Computed values

MgIn₂ in P6̄2m, #189
functional: HSE06
calculated electronic band gap: 0.00 eV

LaSc₂In₂N₅ in C2/m, #12
functional: HSE06
calculated electronic band gap: 2.43 eV

CdZn3Te4 in P3m1
functional: optB88-vdW
calculated electronic band gap: 0.78 eV

fluorite CdF₂ in Fm3̄m, #225
functional: LDA
calculated electronic band gap: 2.82 eV
measured: band gap 8.0 eV (cubic fluorite)

YSeO₃F in P2₁/m, #11, ε_[100] = +0.75%, uniaxial
functional: r²SCAN
calculated electronic band gap: 4.44 eV

CaRh₂GeP in I4mm, #107
functional: optB88-vdW
calculated electronic band gap: 0.00 eV

ferroelectric NaNO₂, under 5 GPa pressure
functional: HSE06@PBE
calculated electronic band gap: 4.21 eV
measured: NaNO2 (Imm2) at ambient pressure: optical gap 3.14 eV (293.15 K, optical absorption edge)

MgAg2SnS4 in I-42m
functional: TASK
calculated electronic band gap: 1.67 eV

AlB₃N₄ in Cm, #8, ε_[100] = +1.6%, uniaxial
functional: rev-vdW-DF2
calculated electronic band gap: 2.58 eV

MnPd₂Ga in Fm3̄m, #225
functional: HSE06
calculated electronic band gap: 0.00 eV

Si₂Ge₃ in C2/m, #12
functional: HSE06
calculated electronic band gap: 1.07 eV
measured: Si0.4Ge0.6 (alloy, amorphous): optical gap 1.41 eV (film, hydrogenated alloy)

HP-clinoenstatite MgSiO₃, under biaxial strain of -2.25% in the (001) plane
functional: mBJ
calculated electronic band gap: 6.86 eV
measured: unstrained MgSiO3 (enstatite, Pbca): band gap 8.8 eV (300 K, normal-incidence specular reflectance)

BaCaRh2Ge2 in P4mm
functional: MS1
calculated electronic band gap: 0.00 eV

Zn₅S₂Se₂Te in R3m, #160, under biaxial strain of +3% in the (101̄0) plane
functional: HSE12+SOC
calculated electronic band gap: 0.91 eV

Pd₃WS₃Se₂ in Cm, #8
functional: PBEsol
calculated electronic band gap: 0.00 eV

WMo₃SSe₇ in P3m1, #156, under 3 GPa pressure
functional: Hartree-Fock
remark: doubtful: the k-mesh, or the interpolation on it, may be too coarse
calculated electronic band gap: 3.95 eV